First-principles data

Task: estimate the hybrid DFT (HSE06) result for SrUO4 in R-3m.
Answer: calculated width of the largest electronic gap close to E_F 3.618 eV and calculated ε(lowest unoccupied) − ε(highest occupied) 3.618 eV

Q: What does DFT-PBEsol give for Y substituting for Sr in RaSrBr4 in R-3m (1 in 4) (remark: doubtful: the moment doesn't fit the electron count, so bands are partly filled on this k-mesh)?
A: The calculated width of the largest electronic gap close to E_F is 3.835 eV and the calculated ε(lowest unoccupied) − ε(highest occupied) is 0.000 eV.

Task: estimate the HSE06+D3(BJ) result for chlorine substituting for oxygen (site 3 of 6) in monoclinic Cd1 O6 Sn3 Zn2 in Pm (1 out of 12).
Answer: calculated width of the largest electronic gap close to E_F 0.598 eV and calculated ε(lowest unoccupied) − ε(highest occupied) 0.000 eV

Task: estimate the DD-r2SCANH result for O substituting for F (site 1 of 2) in Li2TiF6 in P42/mnm (4.17% O).
Answer: calculated width of the largest electronic gap close to E_F 6.923 eV, calculated ε(lowest unoccupied) − ε(highest occupied) 6.923 eV, net spin magnetization integrated over the cell 1 μ_B and largest local magnetic moment (spin contribution) 0.774 μ_B

Q: What does r2SCAN+D3(BJ) give for orthorhombic Ba1 Cl2 O8 in Fddd?
A: The calculated width of the largest electronic gap close to E_F is 6.782 eV and the calculated ε(lowest unoccupied) − ε(highest occupied) is 6.782 eV.

Task: estimate the B1WC result for tetragonal Bi1 Ca2 K2 Sb1 in P4mm.
Answer: calculated width of the largest electronic gap close to E_F 1.891 eV and calculated ε(lowest unoccupied) − ε(highest occupied) 1.891 eV

Q: What does r2SCAN+D3(BJ) give for triclinic In2 Te3 in P1?
A: The calculated width of the largest electronic gap close to E_F is 0.487 eV and the calculated ε(lowest unoccupied) − ε(highest occupied) is 0.487 eV.
Experimentally, In2 Te3 (α, F-43m) has a band gap of 1.2 eV (0 K).

Task: estimate the r2SCAN+D3(BJ) result for a neutral Ga vacancy in defect stannite ZnGa2Se4 in I-42m (35-atom cell) (remark: doubtful: the moment doesn't fit the electron count, so bands are partly filled on this k-mesh).
Answer: calculated width of the largest electronic gap close to E_F 1.229 eV and calculated ε(lowest unoccupied) − ε(highest occupied) 0.000 eV
Experiment gives undoped ZnGa2Se4 (defective stannite, I-42m) a band gap of 2.44 eV (single crystal, 0 K, temperature-dependent optical absorption).